DFT results

| Crystal | Symmetry | System | Theory | Remark | Result | measured |
|---|---|---|---|---|---|---|
| β-stannous telluride | - | (001) facet, slab thickness = 9.4 Å | WC | doubtful: it includes the strain energy of another functional's geometry | γ_surf 0.3 J m-2 | - |
| cadmium thiochromite (CdCr₂S₄) | I4₁/amd, tetragonal | Fe_{Cd} center, sublattice concentration 1/4 | LAK | - | net magnetic moment of the simulation cell (spin only) 28 μB; max. atomic spin moment m_s 3.472 μB | - |
| Ga2AlN3 | P3m1 | neutral Ga vacancy (site 2 of 4), 48-atom cell | DFT (PBEsol) | - | mean outward NN displacement Δr around the defect 0.190 Å; maximum atomic displacement in the host lattice 0.244 Å | - |
| CdGeBr₆ | R3, rhombohedral | ultrathin sheet, 1 ML | PBE+D3(BJ) | - | CBM depth below vacuum 5.5 eV | - |
| MgZn3O4 | Pm-3m | - | DFT (PBE) | - | length of lattice vector a 4.311 Å | - |
| Si₂SnGe | P4/mmm, tetragonal | (110) facet, slab thickness = 13.6 Å | DFT (PBEsol) | - | workfunction 4.4 eV | - |
| TaNbAsP | Imm2 | - | PET-MAD-S 1.6 (machine-learned potential) | - | VRH shear modulus G 98.70 GPa; Young's modulus (Voigt–Reuss–Hill average) 247.3 GPa | - |
| CdPt₂Sr₂ | Immm, orthorhombic | (100) facet, slab thickness = 6.8 Å | DFT (PBEsol) | - | average DOS within approximately ±0.2 eV of the Fermi level 0.363 states/eV per atom | - |
| boron monoarsenide (BAs) | I-4m2, tetragonal | B_{As}[0] center, biaxially strained by -0.8% in the (001) plane, cell of 32 atoms | DFT (PBE) | - | mean outward NN displacement Δr around the defect -0.252 Å; maximum atomic displacement in the host lattice 0.252 Å | - |
| MoW₂Si₆ | C222, orthorhombic | (001) facet, slab thickness = 13.3 Å | SevenNet-l3i5 (machine-learned potential) | - | γ_surf 1.4 J m-2 | - |
| InGaN2 | Pmc21 | (010) surface, 5.8 Å film | DFT (PBEsol) | - | calculated bandgap energy 0.9 eV | In0.5Ga0.5N (alloy, wurtzite, P63mc): band gap = 1.75 eV (film, 295 K, optical absorption) |
| MoSeTe | P-6m2, hexagonal | - | PBE+D3(BJ) | - | length of lattice vector a 3.383 Å; cell parameter along the c axis 13.21 Å | - |
| CuBa₂H₆ | Cmce, orthorhombic | - | DFT (PBEsol) | - | average DOS within approximately ±0.4 eV of the Fermi level 0.170 states/eV per atom | - |
| AlGa₃Ni₂La₂ | Cmmm, orthorhombic | (100) facet, slab thickness = 10.6 Å | DFT (r2SCAN) | - | workfunction 3.9 eV | - |
| vanadium oxymonochloride (VOCl) | Pmmn, orthorhombic | ultrathin sheet, 1 ML | DFT (LDA) | - | magnetization M 0.7 μB/atom | - |
| BiFeI | Pmn2₁, orthorhombic | - | PET-OMat-S (machine-learned potential) | - | VRH shear modulus G 36.91 GPa; Young's modulus (Voigt–Reuss–Hill average) 93.23 GPa | - |
| Mo2Se3Te | Pmn21 | neutral Se interstitial, 24-atom cell | PBE+D3(BJ) | doubtful: the cells may differ in a second way, such as a distortion that only some of them made, so their differences needn't come from the stated change | calculated widest gap in the density of states around E_F 0.208 eV; calculated energy gap between occupied and unoccupied states 0.208 eV | Mo2Se3Te (alloy, P63/mmc): optical gap = 1.42 eV (1 layer, photoluminescence peak) |
| yttrium trichloride (YCl₃) | C2/m, monoclinic | - | vdW-DF-cx | doubtful | directional harmonic mean hole mass ⟨1/m_h*⟩⁻¹ 1.764 m_0 | - |
| NiSi | Pmmn | (001) surface, 4.7 Å film | DFT (LDA) | doubtful | average DOS within approximately ±0.2 eV of the Fermi level 0.353 states/eV per atom | - |
| Ga₄PtRhLi₂ | R-3m, rhombohedral | - | DFT (r2SCAN) | - | average volume per atom 14 Å3/atom | - |
| C49 titanium disilicide | Cmcm, orthorhombic | (001) facet, slab thickness = 3.6 Å | DFT (PBEsol) | - | workfunction 4.4 eV | TiSi2 (Fddd): work function = 4 eV |
| MoWSe₄ | Pmma, orthorhombic | ultrathin sheet, N = 4 layers | r²SCAN+rVV10 | doubtful | effective mass of electrons 0.74 m_0 | - |
| Si₇C | P-1, triclinic | N_{C} center, sublattice concentration 1/4 | GFN1-xTB (tight binding) | - | average DOS within approximately ±0.4 eV of the Fermi level 0.182 states/eV per atom | - |
| marcasite-type ruthenium diantimonide | - | Pd_{Ru} center, 1-in-8 doping, with -2.4% equibiaxial strain parallel to (001) | B3LYP | - | calculated widest gap in the density of states around E_F 0.834 eV; calculated energy gap between occupied and unoccupied states 0.834 eV | undoped RuSb2 (Pnnm): band gap = 0.3 eV (powder, 300 K, thermal activation of conductivity) |
| InSc₂N₃ | - | thin (001)-oriented layer, approx. thickness: 10 Å, orientation: {110} (parent cubic basis), substitution: Y for outermost Sc | PW91 | - | E_vac − E_VBM 2.9 eV | - |
| MoWSTe₃ | P3m1, trigonal | Bi_{Mo} center, sublattice concentration 1/4 | rVV10 | - | ΔE_sub 3.2 eV | - |
| Sb4SeTe5 | Cm | - | DFT (PBE) | doubtful: the gap is so narrow that the bands may be inverted | directional harmonic mean hole mass ⟨1/m_h*⟩⁻¹ 0.249 m_0 | - |
| HfW | Pm-3m | (110) surface, 11.6 Å film | DFT (r2SCAN) | - | average DOS within approximately ±0.2 eV of the Fermi level 1.315 states/eV per atom | - |
| Ta₃CN₂ | Amm2, orthorhombic | (010) facet, slab thickness = 18.3 Å | DFT (PBEsol) | - | γ_surf 3.5 J m-2 | - |
| NbTaCN | P3, trigonal | V_{Nb}[0] center (3-fold site), 36-atom supercell, elemental reference states | SevenNet-l3i5 (machine-learned potential) | - | defect formation enthalpy ΔH_f 4.3 eV | - |
| niggliite (SnPt) | - | - | optB88-vdW | doubtful: it includes the strain energy of another functional's geometry | formation energy -0.4 eV atom⁻¹ | formation enthalpy = -117.2 kJ/mol (298 K, direct calorimetry) |
| Bi₂CoHf₆ | P-62m, hexagonal | - | DFT (PBE) | - | length of lattice vector a 7.858 Å; cell parameter along the c axis 3.622 Å; density 13.27 g/cm³; nearest-neighbor distance averaged over all atoms 2.834 Å; mean separation ⟨d⟩ between cobalt and its 6 closest neighbors 2.581 Å | a = 7.778, c = 3.626 Å (polycrystal, powder XRD) |